Calculated properties

Compound; Space group; Functional; Remark; Result; expt.
Li5NbO5; C2/m; DFT-r2SCAN; -; "pressure derivative of the band gap 11.3 meV/GPa; calculated derivative of the band gap with respect to ln V -1.19 eV; calculated change in the smallest direct energy gap per unit volumetric strain 0.51 eV; B 105 GPa"; -
Ba4MnRuO8; Cmmm; r2SCAN+U; -; "pressure derivative of the band gap -12.4 meV/GPa; calculated derivative of the band gap with respect to ln V 1.32 eV; calculated change in the smallest direct energy gap per unit volumetric strain 4.87 eV; logarithmic derivative of the magnetic moment with respect to volume 0.29; B 106 GPa"; -
Cr2MoO8; Cm; r2SCAN+U+rVV10; -; "pressure derivative of the band gap -49.3 meV/GPa; calculated derivative of the band gap with respect to ln V 1.89 eV; calculated change in the smallest direct energy gap per unit volumetric strain 1.60 eV; logarithmic derivative of the magnetic moment with respect to volume 0.07; B 38.3 GPa"; -
ZnGa2TeS3; P1; DFT-r2SCAN; -; "pressure derivative of the band gap 73.9 meV/GPa; calculated derivative of the band gap with respect to ln V -3.46 eV; calculated change in the smallest direct energy gap per unit volumetric strain -3.46 eV; B 46.8 GPa"; -
CuHfNS; R-3m; DFT-r2SCAN; -; "pressure derivative of the band gap 20.1 meV/GPa; calculated derivative of the band gap with respect to ln V -3.07 eV; calculated change in the smallest direct energy gap per unit volumetric strain -4.49 eV; B 153 GPa"; -
Mg(NH3)(H5BN)2; P21/c; r2SCAN+rVV10; -; "pressure derivative of the band gap 55.1 meV/GPa; calculated derivative of the band gap with respect to ln V -0.97 eV; calculated change in the smallest direct energy gap per unit volumetric strain -0.69 eV; B 17.7 GPa"; -
cubic perovskite potassium trifluorozincate; -; DFT-r2SCAN; -; "pressure derivative of the band gap 32.1 meV/GPa; calculated derivative of the band gap with respect to ln V -2.72 eV; calculated change in the smallest direct energy gap per unit volumetric strain -8.78 eV; B 84.7 GPa"; bulk modulus = 80 GPa (adiabatic)
SiH3I; P21/c; r2SCAN+rVV10; -; "pressure derivative of the band gap -260 meV/GPa; calculated derivative of the band gap with respect to ln V 2.05 eV; calculated change in the smallest direct energy gap per unit volumetric strain 0.50 eV; B 7.9 GPa"; -
LaGaOS2; Pbcm; DFT-r2SCAN; -; "pressure derivative of the band gap -4.3 meV/GPa; calculated derivative of the band gap with respect to ln V 0.36 eV; calculated change in the smallest direct energy gap per unit volumetric strain 0.47 eV; B 84.5 GPa"; -
iridium pernitride; P21/c; DFT-r2SCAN; -; "pressure derivative of the band gap 6.8 meV/GPa; calculated derivative of the band gap with respect to ln V -2.49 eV; calculated change in the smallest direct energy gap per unit volumetric strain -1.77 eV; B 365 GPa"; bulk modulus = 428 GPa
Tb2TiO5; Pnma; DFT-r2SCAN; 4f levels left out; "pressure derivative of the band gap 10.7 meV/GPa; calculated derivative of the band gap with respect to ln V -1.59 eV; calculated change in the smallest direct energy gap per unit volumetric strain -1.47 eV; B 149 GPa"; -
Ni9O10; P-1; r2SCAN+U; -; "pressure derivative of the band gap -1.3 meV/GPa; calculated derivative of the band gap with respect to ln V 0.24 eV; calculated change in the smallest direct energy gap per unit volumetric strain 0.14 eV; logarithmic derivative of the magnetic moment with respect to volume 0.30; B 188 GPa"; -
Sr2PtHfO6; Fm-3m; DFT-r2SCAN; -; "pressure derivative of the band gap 27.1 meV/GPa; calculated derivative of the band gap with respect to ln V -5.01 eV; calculated change in the smallest direct energy gap per unit volumetric strain -5.03 eV; B 185 GPa"; -
terbium chromate(V); I4122; r2SCAN+U; "4f levels left out; 4f moments left out"; "pressure derivative of the band gap 1.9 meV/GPa; calculated derivative of the band gap with respect to ln V -0.26 eV; calculated change in the smallest direct energy gap per unit volumetric strain 0.21 eV; logarithmic derivative of the magnetic moment with respect to volume 0.38; B 138 GPa"; -
Sr5As3H; P63/mcm; r2SCAN+rVV10; -; "pressure derivative of the band gap -32.9 meV/GPa; calculated derivative of the band gap with respect to ln V 1.36 eV; calculated change in the smallest direct energy gap per unit volumetric strain 1.20 eV; B 41.4 GPa"; -
Bi25O38; P1; DFT-r2SCAN; -; "pressure derivative of the band gap -15.6 meV/GPa; calculated derivative of the band gap with respect to ln V 0.63 eV; B 40.4 GPa"; -
La2ZnTiO6; P21/c; DFT-r2SCAN; -; "pressure derivative of the band gap -1.9 meV/GPa; calculated derivative of the band gap with respect to ln V 0.31 eV; calculated change in the smallest direct energy gap per unit volumetric strain 0.27 eV; B 164 GPa"; -
Bi3ScCr2O12; C2/c; DFT-r2SCAN; -; "pressure derivative of the band gap -78.3 meV/GPa; calculated derivative of the band gap with respect to ln V 5.20 eV; calculated change in the smallest direct energy gap per unit volumetric strain 5.69 eV; B 66.4 GPa"; -
NaMg2IO6; Pnnm; DFT-r2SCAN; -; "pressure derivative of the band gap 53.9 meV/GPa; calculated derivative of the band gap with respect to ln V -6.29 eV; calculated change in the smallest direct energy gap per unit volumetric strain -6.29 eV; B 117 GPa"; -
In2SiS3; P-1; r2SCAN+rVV10; -; "pressure derivative of the band gap -214 meV/GPa; calculated derivative of the band gap with respect to ln V 3.81 eV; calculated change in the smallest direct energy gap per unit volumetric strain 3.65 eV; B 17.8 GPa"; -
K2In2B2P4O16(OH)2; P-1; DFT-r2SCAN; -; "pressure derivative of the band gap 84.0 meV/GPa; calculated derivative of the band gap with respect to ln V -4.64 eV; calculated change in the smallest direct energy gap per unit volumetric strain -4.15 eV; B 55.2 GPa"; -
AuGaSe2; Cc; r2SCAN+rVV10; -; "pressure derivative of the band gap -92.8 meV/GPa; calculated derivative of the band gap with respect to ln V 3.00 eV; calculated change in the smallest direct energy gap per unit volumetric strain 2.87 eV; B 32.3 GPa"; -
potassium tetratitanate; C2/m; DFT-r2SCAN; -; "pressure derivative of the band gap 10.1 meV/GPa; calculated derivative of the band gap with respect to ln V -0.70 eV; calculated change in the smallest direct energy gap per unit volumetric strain -0.88 eV; B 68.6 GPa"; -
Ti2O(PO4)2; C2/m; DFT-r2SCAN; -; "pressure derivative of the band gap 19.3 meV/GPa; calculated derivative of the band gap with respect to ln V -1.68 eV; calculated change in the smallest direct energy gap per unit volumetric strain -0.21 eV; B 87.1 GPa"; -
La2CuFeO6; R-3; r2SCAN+U; -; "pressure derivative of the band gap 1.6 meV/GPa; calculated derivative of the band gap with respect to ln V -0.29 eV; calculated change in the smallest direct energy gap per unit volumetric strain -0.98 eV; logarithmic derivative of the magnetic moment with respect to volume 0.20; B 177 GPa"; -
BaMoF7; P21/m; r2SCAN+U; -; "pressure derivative of the band gap 1.1 meV/GPa; calculated derivative of the band gap with respect to ln V -0.05 eV; calculated change in the smallest direct energy gap per unit volumetric strain 0.01 eV; logarithmic derivative of the magnetic moment with respect to volume 0.04; B 45.5 GPa"; -
Mg2FeNb2O8; C2/c; r2SCAN+U; -; "pressure derivative of the band gap -41.3 meV/GPa; calculated derivative of the band gap with respect to ln V 5.74 eV; logarithmic derivative of the magnetic moment with respect to volume -0.02; B 139 GPa"; -
C4H16I4N2O2Pb; P21/c; r2SCAN+rVV10; -; "pressure derivative of the band gap -73.2 meV/GPa; calculated derivative of the band gap with respect to ln V 1.28 eV; calculated change in the smallest direct energy gap per unit volumetric strain 1.28 eV; B 17.4 GPa"; -
Cu7V6O19; P-1; r2SCAN+U; -; "pressure derivative of the band gap -2.0 meV/GPa; calculated derivative of the band gap with respect to ln V 0.31 eV; calculated change in the smallest direct energy gap per unit volumetric strain 0.07 eV; B 151 GPa"; -
BiAl2S4; P4/nnc; DFT-r2SCAN; -; "pressure derivative of the band gap -1.9 meV/GPa; calculated derivative of the band gap with respect to ln V 0.04 eV; calculated change in the smallest direct energy gap per unit volumetric strain -0.14 eV; B 23.6 GPa"; -
VP4O12; P21; r2SCAN+U; -; "pressure derivative of the band gap -9.4 meV/GPa; calculated derivative of the band gap with respect to ln V 0.23 eV; calculated change in the smallest direct energy gap per unit volumetric strain 0.58 eV; logarithmic derivative of the magnetic moment with respect to volume 0.21; B 24.0 GPa"; -
SrAg2SiF8; P2/m; DFT-r2SCAN; -; "pressure derivative of the band gap 11.4 meV/GPa; calculated derivative of the band gap with respect to ln V -0.49 eV; calculated change in the smallest direct energy gap per unit volumetric strain -0.49 eV; B 43.3 GPa"; -